Computed values

Within PET-OMAD-S (machine-learned potential), K2Te in Fm-3m is found to have a volume of 44.2 Å³ per atom. As measured, it has a volume of 45.15 Å³/atom (diffraction).
Within DFT (PBEsol), α-AgGaO2 in R-3m is found to have a volume of 11.9 Å³ per atom. Experiment gives AgGaO2 (Pna21) a volume of 13.59 Å³/atom (293 K, diffraction).
BaAlGeH in P3m1 was studied in revPBE, where its volume equals 22.4 Å³ per atom. As measured, it has a volume of 21.32 Å³/atom (300 K, diffraction).
Within DFT (PBE), L12 yttrium trialuminide is found to have a volume of 19.3 Å³ per atom.
shandite-type Ni3Sn2S2 in R-3m (+2.4% uniaxial strain along [0001]) was studied in DFT (PBEsol), where its volume equals 15.9 Å³ per atom. Experimentally, unstrained Ni3Sn2S2 (R-3m) has a volume of 16.19 Å³/atom (diffraction).
AlTiCN in R3m was studied in MACE-MPA-0 (machine-learned potential), where its volume equals 9.6 Å³ per atom.
Within PET-OMAD-S (machine-learned potential), Heusler ScCu2In in Fm-3m is found to have a volume of 15.7 Å³ per atom. Measurements on it find a volume of 16.09 Å³/atom (diffraction).
fcc aluminum was studied in DFT (PBE), where its volume equals 16.5 Å³ per atom. Experiment gives it a volume of 16.41 Å³/atom (diffraction).
Within DFT (PBEsol), Ag (silver) in Fm-3m is found to have a volume of 16.6 Å³ per atom. Experimentally, Ag (Fm-3m) has a volume of 17.05 Å³/atom (293 K, diffraction).
Within CHGNet 0.3.0 (machine-learned potential), ZrTiN2 in P4/mmm (1 + 1 superlattice) is found to have a volume of 11.1 Å³ per atom.
Within DFT (PBE), RuB2-type osmium diboride is found to have a volume of 9.3 Å³ per atom. Experiment gives it a volume of 9.14 Å³/atom (diffraction).
fluorite-type niobium dihydride (+2.4% uniaxial strain along [001]) was studied in PET-OMat-S (machine-learned potential), where its volume equals 8.1 Å³ per atom. Experimentally, unstrained NbH2 (Fm-3m) has a volume of 7.92 Å³/atom (diffraction).
Ge5Si in P3m1 was studied in Tersoff (force field), where its volume equals 22.2 Å³ per atom.
Within PET-OMat-S (machine-learned potential), Al2AsSb in P-4m2 (-2% biaxial strain in the (001) plane) is found to have a volume of 26.2 Å³ per atom.
wurtzite ZnO in P63mc (+1% biaxial strain in the (0001) plane) was studied in r2SCAN meta-GGA, where its volume equals 12.0 Å³ per atom. As measured, unstrained ZnO (P63mc) has a volume of 11.90 Å³/atom (298 K, diffraction).
CsCl-type nickel monoaluminide was studied in vdW-DF, where its volume equals 12.7 Å³ per atom. As measured, NiAl (Pm-3m) has a volume of 11.96 Å³/atom (diffraction).
Ga4AsP3 in P-43m was studied in DFT-LDA, where its volume equals 20.6 Å³ per atom.
PbTiS3 in P4mm was studied in MACE-MPA-0 (machine-learned potential), where its volume equals 24.8 Å³ per atom.
rocksaline MgMoN2 (-2% biaxial strain in the (0001) plane) was studied in DFT (PBEsol), where its volume equals 9.2 Å³ per atom. Experimentally, unstrained MgMoN2 (P63/mmc) has a volume of 9.68 Å³/atom (298 K, diffraction).
Within PET-OMat-S (machine-learned potential), fluorite-type silica in Fm-3m is found to have a volume of 8.0 Å³ per atom. As measured, SiO2 (P3221) has a volume of 12.58 Å³/atom (298 K, diffraction).
Within PET-OMAD-S (machine-learned potential), defect chalcopyrite cadmium gallium telluride in I-4 is found to have a volume of 31.3 Å³ per atom. Measurements on CdGa2Te4 (I-4) find a volume of 31.32 Å³/atom (diffraction).
Ti2RuCu in P4/mmm was studied in DFT-LDA, where its volume equals 13.6 Å³ per atom.
Within DFT (PBEsol), ZrTiC2 in P4/nmm (2 + 2 superlattice) is found to have a volume of 11.4 Å³ per atom.
BAl2As3 in Imm2 was studied in PET-OMAD-S (machine-learned potential), where its volume equals 19.5 Å³ per atom.
hcp zinc was studied in DFT (PBEsol) (remark: doubtful), where its volume equals 14.2 Å³ per atom. Experimentally, it has a volume of 15.21 Å³/atom (diffraction).
Within PBE+D3, wurtzite AlN in P63mc (-0.75% uniaxial strain along [11-20]) is found to have a volume of 10.4 Å³ per atom. As measured, unstrained AlN (P63mc) has a volume of 10.43 Å³/atom (diffraction).
Li2O (lithium oxide) in Fm-3m (+1% biaxial strain in the (001) plane) was studied in rigid-ion Morse (force field), where its volume equals 8.3 Å³ per atom. When unstrained Li2O (Fm-3m) is measured, the volume is 8.22 Å³/atom (diffraction).
Within DFT-LDA, rock-salt hafnium carbide in Fm-3m is found to have a volume of 12.0 Å³ per atom.
zinc-blende gallium antimonide (at 1 GPa) was studied in DFT (PBEsol), where its volume equals 28.0 Å³ per atom.
Ba2MgWS6 in Fm-3m was studied in DFT-LDA, where its volume equals 21.9 Å³ per atom.
NaN3 in R-3m (at 10 GPa) was studied in DFT-LDA, where its volume equals 10.8 Å³ per atom.
Within DFT-LDA, ZnTe (zinc telluride) in F-43m (at 2 GPa) is found to have a volume of 25.8 Å³ per atom. When ZnTe (F-43m) at ambient pressure is measured, the volume is 28.08 Å³/atom (diffraction).